First-principles data

Task: estimate the HSE06 result for cubic SrCaSi [#216].
Answer: calculated smallest valence-to-conduction band gap at the same k-point 0.915 eV, hole effective mass mh* harmonically averaged over directions 0.594 m0, G_Hill 22.17 GPa, aggregate Young's modulus Y (VRH) 54.78 GPa, single-crystal elastic constant C11 79.98 GPa and single-crystal elastic constant C12 11.79 GPa

Q: What does PBEsol give for WPtNi2 [I-4m2]?
A: The mean atomic volume is 12.7 Å³/atom.

Task: estimate the HSEsol result for trigonal Bi₃Sb₂Te [#164].
Answer: electronic density of states near the Fermi level (within about 0.2 eV) 0.548 states/eV per atom

Q: What does BEEF-vdW give for Co2Si [P-62m]?
A: The electronic density of states near the Fermi level (within about 0.2 eV) is 0.786 states/eV per atom, the spin polarisation in the vicinity of the Fermi level is -48.41 % and the largest atomic spin magnetic moment is 1.136 Bohr magnetons.

Task: estimate the HSE06 result for orthorhombic YPt₂Au₃ [#44].
Answer: mean atomic volume 18.6 Å³/atom

Q: What does PBEsol give for orthorhombic CaLaCoNi [#38]?
A: The mean atomic volume is 21.0 Å³/atom.

Task: estimate the PBEsol result for tetragonal AgHfPd₂ [#123].
Answer: electronic density of states near the Fermi level (within about 0.2 eV) 0.314 states/eV per atom, mean Fermi velocity ⟨vF⟩ 6.601 10⁵ m/s, G_Hill 56.65 GPa, aggregate Young's modulus Y (VRH) 152.7 GPa, single-crystal elastic constant C11 210.5 GPa and single-crystal elastic constant C12 178.1 GPa

Task: estimate the EV93 result for MgP2O6 [P-31m].
Answer: calculated VBM–CBM gap 6.65 eV

Task: estimate the SevenNet-0 (machine-learned potential) result for rhombohedral RbInO₂ [#166] (uniaxial strain ε = +1.5% along [0001]).
Answer: strain energy Es 1.476 meV/atom and tension-positive uniaxial stress 1.942 GPa

Task: estimate the SOGGA result for tetragonal Sc₂RuPt [#123] ((100)-plane biaxial strain: +3%, cell clamped out of plane).
Answer: lowest optical-branch frequency at the BZ center (negative for an imaginary mode) 115.6 cm^-1

Task: estimate the PBEsol+D3 result for MgZnO2 [P4/mmm] (at 15 GPa).
Answer: calculated VBM–CBM gap 2.03 eV
When MgZnO2 (alloy, P63mc) is measured, the band gap is 4.5 eV (film).

Q: What does CHGNet 0.3.0 (machine-learned potential) give for B2 PdIn?
A: The total energy with respect to the P213 structure is 23.84 meV/atom.

Q: What does TPSS give for orthorhombic La₂AlSi [#38] (remark: doubtful: it includes the strain energy of another functional's geometry)?
A: The formation energy per atom is -0.58 eV/atom.

Q: What does HISS give for Sr3Ga2S6 [I4/mmm]?
A: The mean atomic volume is 23.6 Å³/atom.

Q: What does HISS give for A15 Mo3Pt [Pm-3n]?
A: The calculated VBM–CBM gap is 0.00 eV.
Experiment gives it a band gap of 0 eV (A15, a metal, no gap).

Task: estimate the PBEsol result for Sr4As2ClBr [P2/m] (+2% biaxial strain in the (100) plane, other dimensions held) (remark: without LO-TO splitting).
Answer: ω_max(Γ) 167 cm^-1